{"formula": "MgZnAl", "sg": "Imma", "xc": "r2SCAN-L", "volume per atom [Å^3/atom]": 17.1}
{"formula": "K2SrSiO4", "sg": "I-42m", "xc": "PBEsol+D3", "conduction-band effective mass [m0]": 0.46}
{"formula": "LaAuGaAl2", "sg": "Imm2", "xc": "MACE-MPA-0 (machine-learned potential)", "formation enthalpy [eV atom⁻¹]": -0.66}
{"formula": "BaPdGe2", "sg": "R-3m", "xc": "MS2", "formation enthalpy [eV atom⁻¹]": -0.69}
{"formula": "AgTeS", "sg": "P1", "xc": "DFT (PBEsol)", "average Te nearest-neighbor distance [Å]": 2.645}
{"formula": "Sr2OI2", "sg": "Ibam", "case": "biaxially strained by -1% in the (100) plane", "xc": "r2SCAN+D4", "E_strain [meV/atom]": 0.838, "average in-plane normal stress (+ tensile, − compressive) [GPa]": -0.424}
{"formula": "HfTiWCu", "sg": "Imm2", "xc": "DFT (r2SCAN)", "unit-cell parameter a [Å]": 4.515, "unit-cell parameter b [Å]": 4.515, "c-axis length [Å]": 6.381, "ρ [g cm⁻³]": 12.10, "average nearest-neighbor distance [Å]": 2.764, "avg. distance from W to its 8 NNs [Å]": 2.764}
{"formula": "Lu4NO3", "sg": "Pm-3m", "xc": "OFR2", "density of states N(E) averaged over approximately EF ± 0.2 eV [states/eV per atom]": 0.279}
{"formula": "Ra2AsI", "sg": "R-3m", "xc": "DFT (PBEsol)", "remark": "doubtful", "mean high-frequency relative permittivity": 6.339, "long-wavelength index of refraction (isotropic average)": 2.518}
{"formula": "Nb2Ru", "sg": "I4/mcm", "case": "in the Nb2Fe lattice", "xc": "MACE-MPA-0 (machine-learned potential)", "lowest zone-center optical phonon frequency (negative if imaginary) [1/cm]": 91.57}
{"formula": "Pb2CdS3", "sg": "Cmcm", "xc": "DFT (PBEsol)", "formation enthalpy [eV atom⁻¹]": -0.54}
{"formula": "β-bismuth tetratitanate", "case": "biaxially strained by -2% in the (001) plane", "xc": "DFT (PBEsol)", "lowest zone-center optical phonon frequency (negative if imaginary) [1/cm]": 12.73}
{"formula": "PdNi2AgSn2", "sg": "Cmmm", "case": "biaxially strained by +2.4% in the (100) plane", "xc": "DFT (r2SCAN)", "density of states N(E) averaged over approximately EF ± 0.2 eV [states/eV per atom]": 0.483, "E_strain [meV/atom]": 9.318, "average in-plane normal stress (+ tensile, − compressive) [GPa]": 3.661}
{"formula": "rhombohedral KNbO3", "sg": "R3m", "case": "+0.5% biaxial strain in the (10-10) plane", "xc": "vdW-DF", "volume per atom [Å^3/atom]": 13.9, "experimental value": "unstrained KNbO3 (P4mm): volume = 12.98 Å³/atom (diffraction)"}
{"formula": "Ba2CuZnSn2", "sg": "P-6m2", "xc": "TM", "remark": "doubtful: it includes the strain energy of another functional's geometry", "formation enthalpy [eV atom⁻¹]": -0.45}
{"formula": "TaPt", "sg": "P4/nmm", "case": "biaxially strained by -3% in the (100) plane", "xc": "DFT (r2SCAN)", "density of states N(E) averaged over approximately EF ± 0.2 eV [states/eV per atom]": 0.477, "mean Fermi velocity ⟨vF⟩ [10⁵ m/s]": 5.537, "E_strain [meV/atom]": 23.75, "average in-plane normal stress (+ tensile, − compressive) [GPa]": -7.364}
{"formula": "CdZn3S3Te", "sg": "P3m1", "case": "P = 2 GPa", "xc": "MACE-MPA-0 (machine-learned potential)", "volume per atom [Å^3/atom]": 23.2}
{"formula": "Sn3CdSSe3", "sg": "R3m", "xc": "DFT (PBEsol)", "volume per atom [Å^3/atom]": 24.7}
{"formula": "Al7P2As3Sb2", "sg": "R3m", "xc": "SevenNet-l3i5 (machine-learned potential)", "formation enthalpy [eV atom⁻¹]": -0.41}
{"formula": "KScZr2O6", "sg": "Imm2", "xc": "AM05", "calculated Eg (direct) [eV]": 3.782}
{"formula": "CaMn2P2", "sg": "P-3m1", "case": "uniaxial ε_[0001] = +1.5%, ε⊥ = 0", "xc": "SevenNet-l3i5 (machine-learned potential)", "lowest zone-center optical phonon frequency (negative if imaginary) [1/cm]": 134.7}
{"formula": "Na4HClBr2", "sg": "P2/m", "xc": "SevenNet-0 (machine-learned potential)", "bulk modulus B0 [GPa]": 25}
{"formula": "rhombohedral boron nitride", "case": "biaxially strained by +0.75% in the (0001) plane", "xc": "r2SCAN+rVV10", "volume per atom [Å^3/atom]": 8.9, "experimental value": "unstrained BN (F-43m): volume = 5.91 Å³/atom (diffraction)"}
{"formula": "Cs2SCl6", "sg": "Fm-3m", "xc": "vdW-DF-C09", "conduction-band effective mass [m0]": 0.53}